Calculated properties

r2SCAN+D3 gives NaYbP2S6 [P-1] a formation energy per atom of -1.00 eV/atom. In experiments on Cs2CuNbSe4 (Fddd), a = 5.804, b = 14.486, c = 25.418 Å (293 K, diffraction, on the paper's own axes). RPBE predicts that Cs2CuNbSe4 [Fddd] has a unit cell dimension a of 5.908 Å, a unit-cell edge length b of 15.569 Å and a lattice parameter c of 27.375 Å. PBE0 predicts that BaEr2ZnO5 [Pnma] has an electronic contribution to the dielectric constant of 3.96. Experimentally, CaGeO3 (Pnma) has a bulk modulus of 194 GPa (orthorhombic perovskite, single crystal, high-pressure single-crystal X-ray diffraction). AM05 predicts that orthorhombic CaGeO$_3$ perovskite has a bulk modulus B$_0$ of 180 GPa. Measurements on AuZr3 (Pm-3n) find a volume of 20.64 Å³/atom (diffraction). r2SCAN+D4 gives A15 AuZr$_3$ [Pm$\bar{3}$n, cubic] an average volume per atom of 20.8 A^3/atom. As measured, CoSb3 (Im-3) has a volume of 23.69 Å³/atom (diffraction). RPBE gives CoSb$_3$ skutterudite an average volume per atom of 24.2 A^3/atom. vdW-DF2 gives PdCoO$_2$ delafossite a G (polycrystalline average) of 78.9 GPa, an isotropic Young's modulus of 205 GPa, an isotropic Poisson's ratio of 0.298, an elastic constant C$_{11}$ of 267 GPa, an elastic constant C$_{12}$ of 95.6 GPa and an elastic constant C$_{13}$ of 98.3 GPa. In the lab, Cs2TeI6 (Fm-3m) shows a = 11.7 Å. hybrid DFT (HSE06) gives Cs2TeI6 [Fm-3m] a unit cell dimension a of 11.987 Å. Measurements on AgYbGe (P-62m) find a volume of 19.81 Å³/atom (diffraction). PBE+D3 gives hexagonal AgYbGe [P$\bar{6}$2m, hexagonal] an average volume per atom of 20.1 A^3/atom. r2SCAN-L predicts that B20 PtAl [P213] has an average volume per atom of 14.7 A^3/atom. RPBE gives Tl-2212 (Cu$_2$CaBa$_2$Tl$_2$O$_8$) a net magnetization of 0.00 μB/atom. B3LYP gives AgPd(IO3)3 [P-1, No. 2] (r2SCAN-optimized structure) (remark: it relaxed far from the starting structure) a calculated band gap of 3.58 eV. Measurements on Ir2Lu (Fd-3m) find a = 7.443 Å (diffraction). rev-vdW-DF2 predicts that cubic Laves phase Ir$_2$Lu has a unit cell dimension a of 7.475 Å. In experiments on PbMg2 (Fm-3m), the bulk modulus is 38.6 GPa. DFT-LDA predicts that antifluorite PbMg$_2$ has a bulk modulus B$_0$ of 42 GPa. Experimentally, Mo2Ag2O7 (P-1) has a band gap of 2.63 eV (diffuse reflectance). DFT-LDA predicts that triclinic Mo$_2$Ag$_2$O$_7$ [P$\bar{1}$, triclinic] has a calculated band gap of 1.36 eV. DFT (PBE) predicts that orthorhombic PdGd [Cmcm, orthorhombic] has a spin moment at the Gd site of 6.97 μB. DFT (r2SCAN) predicts that antifluorite K$_2$O [Fm$\bar{3}$m, cubic] has a calculated band gap of 2.27 eV. HSE06+D3 gives BaFeF4 [Cmc21] a calculated band gap of 4.01 eV. In experiments on MgF2 (P42/mnm), the formation enthalpy is -1102 kJ/mol, or -3.807 eV/atom (sellaite, 298 K). DFT-LDA gives tetragonal MgF$_2$ a formation energy per atom of -3.78 eV/atom. DFT (PBEsol) gives orthorhombic Tb$_2$Ba$_3$P$_4$S$_{16}$ [Pbcn, orthorhombic] a formation energy per atom of -1.23 eV/atom. In the lab, Pb (Fm-3m) shows a longitudinal speed of sound of 1.96 km/s (298 K), a transverse speed of sound of 0.7 km/s (isotropic) and a Debye temperature of 105 K (fcc). r2SCAN+D4 gives cubic Pb [Fm$\bar{3}$m, cubic] a longitudinal acoustic velocity (v$_L$) of 2.34 km s⁻¹, a speed of sound (shear) of 1.01 km s⁻¹ and a characteristic Debye temperature Θ of 106 K. When SrNa2GeS4 (R3c) is measured, the volume is 23.15 Å³/atom (296 K, diffraction). revTPSS predicts that rhombohedral SrNa$_2$GeS$_4$ [R3c, rhombohedral] has an average volume per atom of 23.6 A^3/atom. vdW-DF3-opt2 predicts that NdTe2 [P4/nmm] has a formation energy per atom of -1.30 eV/atom. In the lab, Na3PS4 (P-421c) shows a highest zone-centre phonon of 570 cm⁻¹ (powder, 100 K, Raman). SCAN gives tetragonal Na$_3$PS$_4$ [P$\bar{4}$2$_1$c, tetragonal] (remark: without LO-TO splitting) a highest-frequency Γ mode without LO–TO splitting of 566 1/cm. In the lab, CoBr2 (P-3m1) shows a = 3.728 Å (CdI2 type). r2SCAN0 gives CdI2-type CoBr$_2$ a unit cell dimension a of 3.763 Å and a lattice parameter c of 6.408 Å. revTPSS predicts that K2PdSe10 [Pbam] has a calculated smallest valence-to-conduction band separation at the same k-point of 0.89 eV. Experimentally, Ni2MnIn (Fm-3m) has a saturation moment per atom of 1.1 μB. MS2 predicts that Ni2MnIn [Fm-3m] has a net magnetization of 1.28 μB/atom. r2SCAN0 predicts that rhombohedral SnP$_2$S$_6$ [R3, rhombohedral] has a formation energy per atom of -0.38 eV/atom. Measurements on Bi2Te3 (R-3m) find a refractive index of 9.2 (single crystal, at 11000 nm, 118 K, infrared). DFT (r2SCAN) predicts that tellurobismuthite (Bi$_2$Te$_3$) (structure relaxed with r2SCAN+D4) (remark: of the electrons alone, at long wavelengths) has an optical index n of 4.80 and a birefringence of 1.08. In experiments on CrF2 (P21/c), the ordered moment is 4 μB (distorted rutile, for Cr). vdW-DF3-opt2 predicts that monoclinic CrF$_2$ [P2$_1$/c, monoclinic] has a spin moment at the Cr site of 3.03 μB. Measurements on Dy2O3 (Ia-3) find a band gap of 5.0 eV. LC-ωPBE predicts that bixbyite Dy$_2$O$_3$ (with r2SCAN cell and atomic positions) (remark: 4f levels left out) has a calculated band gap of 10.76 eV. RPA predicts that B2 GaRh [Pm$\bar{3}$m, cubic] (with r2SCAN cell and atomic positions) has a cohesive energy per atom of 4.93 eV/atom.